Be$_3$MnAu$_3$Hg in R3, No. 146 by DFT (PBEsol) -> lattice constant a 7.081 Å, lattice parameter c 7.729 Å, density ρ 12.96 g/cm³, average nearest-neighbor distance ⟨d$_{NN}$⟩ 2.437 Å
TaMoN$_2$ in P3m1, No. 156 by DFT (r2SCAN) -> average volume per atom 10.4 Å3/atom
Au in Im-3m, No. 229 by DFT (PBE) -> density ρ 18.21 g/cm³, average nearest-neighbor distance ⟨d$_{NN}$⟩ 2.858 Å, lattice constant a 3.300 Å, avg. NN distance at the Au site (8 neighbors) 2.858 Å; vs measured: Au (Fm-3m): density 19.302 g/cm³ (calculated from unit cell, X-ray)
K2SbNbO6 in P4/mmm by DFT (PBEsol) -> ΔH$_f$ -2.10 eV atom⁻¹
NbAl$_3$ in I4/mmm, No. 139 by DFT (r2SCAN) -> electronic density of states near the Fermi level (within about 0.2 eV) 0.331 states/eV per atom, T$_m$ 1894 K; vs measured: NbAl3 (tetragonal, I4/mmm): melting point 1660 °C
Ir$_2$B$_3$ in C2/m, No. 12 by MS2 -> electronic density of states near the Fermi level (within about 0.2 eV) 0.304 states/eV per atom
In2AlP2As in Imm2, on the lattice of In2GaP2As by PBE0@PBE -> calculated smallest direct gap 2.427 eV
PbSi$_6$C$_7$ in R3m, No. 160 by DFT (r2SCAN) (remark: doubtful: the gap is so narrow that the bands may be crossed or inverted) -> calculated smallest direct gap 1.103 eV
Sn$_3$SSe$_5$, two-dimensional structure, +2% in-plane biaxial strain by DFT (r2SCAN) (remark: doubtful) -> VBM depth below vacuum 6.50 eV
TiSiO$_4$ in I-4, No. 82 by DFT (PBEsol) (remark: doubtful) -> average electron effective mass 3.62 m0
Nb$_3$W$_3$C$_5$ in Cm, No. 8 by DFT (r2SCAN) -> lattice constant a 5.402 Å, lattice constant b 9.423 Å, lattice parameter c 5.381 Å, density ρ 11.49 g/cm³, average nearest-neighbor distance ⟨d$_{NN}$⟩ 2.113 Å, β angle of the conventional unit cell 110.1 deg
Sr$_2$HfSnO$_6$ in Fm-3m, No. 225 by DFT (PBEsol) (remark: without LO-TO splitting) -> highest-frequency Γ mode without LO–TO splitting 838 1/cm
zinc blende BP by DFT (r2SCAN) (remark: without LO-TO splitting) -> highest-frequency Γ mode without LO–TO splitting 818 1/cm; vs measured: highest zone-centre phonon 794 cm⁻¹ (zinc blende, 300 K, Raman scattering)
MoSe$_2$, two-dimensional structure by hybrid DFT (HSE06) -> VBM depth below vacuum 5.73 eV
Ni2GaAs in Pmn21 by DFT (PBEsol) (remark: doubtful) -> electronic DOS g(E$_F$) 0.411 states/eV per atom
MgNiSe$_2$ in Cm, No. 8 by PET-OMat-S (machine-learned potential) -> bulk modulus K 48 GPa
Cu$_2$ScAlO$_4$ in C2/m, No. 12, uniaxial [010] strain of -0.5% by PET-OMat-S+D3(BJ) (machine-learned potential) -> average volume per atom 11.3 Å3/atom
Ba$_2$ZrTiO$_6$ in Fm-3m, No. 225 by DFT (r2SCAN) (remark: doubtful: it includes the strain energy of another functional's geometry) -> total-energy difference E − E_P4/mmm -11.80 meV atom⁻¹
layered hexagonal AlN in P6$_3$/mmc, No. 194, initial space group P63/mmc by HSE06+D3(BJ) -> calculated bandgap 4.69 eV; vs measured: AlN (phase not stated): band gap 6.2 eV (extrapolated to 0 K, Varshni fit)
rock salt CrN in Fm-3m, No. 225 by PET-OMat-S (machine-learned potential) (remark: not the ground state) -> G$_{Hill}$ 136.0 GPa, Hill-averaged Young's modulus 332.6 GPa, elastic tensor component C$_{11}$ 452.0 GPa, elastic tensor component C$_{12}$ 73.58 GPa, elastic tensor component C$_{44}$ 108.8 GPa, ν$_H$ 0.223; vs measured: Young's modulus 400 GPa (B1-NaCl); CrN (Fm-3m): C11 540 GPa (film, X-ray diffraction strain analysis of a polycrystalline coating), Poisson's ratio 0.22 (film)
Na4AgCl5 in Immm, -1.5% uniaxial strain along [010], other dimensions held by DFT (PBE) -> average nearest-neighbor distance ⟨d$_{NN}$⟩ 2.789 Å, distance from sodium to the closest atom in its first coordination shell 2.789 Å, longest Na bond length in the first coordination shell 2.849 Å
PbTi2SnO6 in P4/mmm by DFT (PBEsol) -> average volume per atom 12.0 Å3/atom
PbSi$_4$C$_3$Ge$_2$ in P3m1, No. 156 by DFT (PBEsol) -> density ρ 5.613 g/cm³, lattice constant a 3.144 Å, lattice parameter c 17.31 Å
ScInGa$_2$Se$_6$ in P-3m1, No. 164 by DFT (PBEsol) -> lowest q = 0 optical phonon frequency ν$_{opt}$ (minus sign if imaginary) 19.28 1/cm